Simulation summary

At the PET-MAD-S 1.6 (machine-learned potential) level, Sn2La3Ca3 (space group Pmmm, no. 47) shows a G_VRH of 17.63 GPa and an isotropic Young's modulus in the Voigt–Reuss–Hill (VRH) scheme of 45.74 GPa.
According to DFT-PBEsol, CsBSe3 (space group P2_1/c, no. 14) has a lattice constant a of 7.523 angstrom, a b-axis lattice constant of 12.68 angstrom, a c of 6.167 angstrom, a ρ of 4.463 g/cc, a mean NN distance of 2.360 angstrom and an angle between the a and c axes of the conventional cell of 105.6 °. In experiments on it, a = 7.57, b = 12.791, c = 6.171 Å (X-ray diffraction, on the paper's own axes).
At the DFT-PBEsol level, V2SeP (space group P-6m2, no. 187) shows a cell volume per atom of 13.9 Å3/atom.
According to DFT (r2SCAN), scandium aluminate (space group R3c, no. 161) (+2% uniaxial strain along [1-100]) (remark: doubtful) has an electron effective mass m* of 5.30 m0.
According to PET-OMat-S (machine-learned potential), NiRbTlF4 (space group I4mm, no. 107) has a softest optical mode frequency at q = 0 (negative if unstable) of 43.45 cm^-1.
According to HSE06@PBE, silver aluminum sulfide (space group I-42d, no. 122) (on the lattice of AgAlSe2) has a calculated lowest direct bandgap of 2.619 eV. Experimentally, AgAlS2 (I-42d) has a band gap of 3.19 eV (the energy of the direct band-edge exciton, at 300 K, by thermoreflectance spectroscopy, on a single crystal).
According to DFT (LDA), cubic HfO2 (space group Fm-3m) has a formation enthalpy of -4.00 eV atom⁻¹. In the lab, HfO2 (phase not stated) shows a formation enthalpy of -266 kcal/mol (298 K).
According to PBE0@PBE, Al5Ga3As8 (space group P3m1, no. 156) (-1.2% biaxial strain in the (11-20) plane) has a calculated energy gap of 2.24 eV.
According to WC, tin antimonide (space group P4/mmm, no. 123) (+1.5% uniaxial strain along [110], other dimensions held) (remark: without LO-TO splitting) has a highest optical phonon frequency at Γ of 122 cm^-1.
According to DFT-PBEsol, AuScGe (space group P4/nmm, no. 129) has an electronic DOS in a window of about ±0.4 eV centered on the Fermi energy of 0.482 states/eV per atom and a ΔE relative to the F-43m configuration of 357.5 meV atom⁻¹.
At the DFT-PBE level, Ni2Fe2Mn (space group I4mm, no. 107) (+1% uniaxial strain along [001]) shows a cell volume per atom of 10.8 Å3/atom.
According to DFT-PBEsol, NdMnO3 (space group Pm-3m) (remark: not the ground state) has a cell volume per atom of 10.9 Å3/atom. In experiments on NdMnO3 (Pnma), the volume is 11.95 Å³/atom (diffraction).